| crystal | space group | case | theory | calculated minimum direct energy gap [eV] | experiment |
|---|---|---|---|---|---|
| ordered Sn0.5Si0.5O2 | C222_1 | (001) plane strained biaxially by +1% | B3LYP | 5.074 | - |
| Sn2PtS2Se4 | - | free-standing 2D crystal | optB86b-vdW | 1.229 | - |
| ordered WSe0.25Te1.75 | P3m1 | (0001) plane strained biaxially by -1% | rev-vdW-DF2 | 0.773 | - |
| LaOF | P4/nmm | - | GW (G0W0@PBE) | 3.623 | - |
| In6WO12 | R-3 | - | hybrid DFT (HSE06) | 3.754 | - |
| Cd2F3Cl | R3m | at 2 GPa | PBE+D3 | 2.736 | - |
| Cd2Zn3S5 | R3m | -1% biaxial strain in the (11-20) plane | mBJ | 2.992 | - |
| ordered Ba0.5Sr0.5HfO3 | Fm-3m | - | hybrid DFT (HSE06) | 5.219 | - |
| CaMgAsBr | Pmm2 | constrained to the CaMgAsI lattice | hybrid DFT (HSE06) | 1.901 | - |
| ordered ZnSe0.5Te0.5 | R3m | (0001) plane strained biaxially by +0.5% | HSE06@PBE | 1.410 | unstrained ZnSe0.5Te0.5 (alloy, F-43m): band gap 2.12 eV |
| WMoS4 | - | sheet, -1.5% uniaxial strain in its plane, at right angles to a shortest lattice vector | DFT-PBE | 1.752 | - |
| LuNbO4 | P-4m2 | - | WC | 1.985 | - |
| PtSSe | - | sheet | HSE06@PBE | 2.323 | - |
| alpha-AlH3 | - | at 4.5 GPa | HSE06@PBE | 4.122 | AlH3 (R-3c) at ambient pressure: optical gap 3.72 eV (powder, UV-vis diffuse reflectance absorption edge) |
| GeSi5 | I-4m2 | (110) plane strained biaxially by -1.5% | DFT-PBE | 0.449 | - |
| AlBP2 | P3m1 | - | GW (G0W0@PBE) | 2.047 | - |
| Ta2O5 | I4/mmm | at 5 GPa | HSE06@PBE | 3.564 | Ta2O5 (Amm2) at ambient pressure: band gap 4.0 eV (powder, diffuse reflectance) |
| ordered In0.375Ga0.625Te0.125Se0.875 | Cm | - | PBE+D3(BJ) | 0.480 | - |
| CdMg2O3 | Cm | - | DFT-PBE | 1.368 | - |
| K2SnO3 | Pnma | (100) plane strained biaxially by +4.5% | PBE0@PBE | 4.548 | - |
| ordered Sn0.5Si0.5C | P3m1 | ε_biax = -2.25% in the (0001) plane, all other strains zero | PBEsol0 | 4.746 | - |
| Ba2LaNbO6 | Pmm2 | - | HSE06@PBE | 4.703 | - |
| PbHgZn6S8 | P3m1 | on the lattice of CdHgZn6S8 | DFT-PBEsol | 0.907 | - |
| NaBiTi2O6 | P4mm | - | DFT (LDA) | 2.375 | Bi0.5Na0.5TiO3 (rhombohedral perovskite, R3c): band gap 3.3 eV |
| TaNbO5 | I4mm | - | revTPSS | 1.373 | - |
| AlB5N6 | P-6m2 | - | revPBE+D3(BJ) | 3.702 | - |
| LiBiO3 | R3c | at 12 GPa | DFT (LDA) | 0.912 | LiBiO3 (Pccn) at ambient pressure: optical gap 1.8 eV (diffuse reflectance) |
| rock-salt NaF | Fm-3m | - | DFT-PBE | 6.015 | band gap 11.5 eV (approximate) |
| ordered Mg0.5Zn0.5H2O2 | P2/m | (100) plane strained biaxially by +2.4% | revPBE+D3(BJ) | 3.282 | - |
| ordered InAl0.5Ga0.5O3 | R3 | - | HSE06@PBE | 3.787 | - |
| brookite (TiO2) | - | [010] axis strained uniaxially by +3% | GFN1-xTB (tight binding) | 2.091 | unstrained TiO2 (brookite, Pbca): band gap 3.2 eV (direct) |
| trigonal Se | P3221 | - | PBE+D3(BJ) | 0.505 | smallest direct gap 1.95 eV (at an unstated temperature) |